How well do first-principles methods describe Os2Ge3 (P-4c2)?

Volume
- calculated, r2SCAN: 15.5 Å³/atom
- calculated, MACE-MPA-0 (machine-learned potential): 15.73 Å³/atom
- calculated, r²SCAN+rVV10: 15.37 Å³/atom
- calculated, LDA: 15.06 Å³/atom
- calculated, HSE06: 15.32 Å³/atom
- expt.: 15.02 Å³/atom (diffraction)

Lattice constant a
- calculated, r2SCAN: 5.778 Å
- expt.: 5.713 Å (diffraction)

Lattice constant c
- calculated, r2SCAN: 9.3 Å
- expt.: 9.205 Å (diffraction)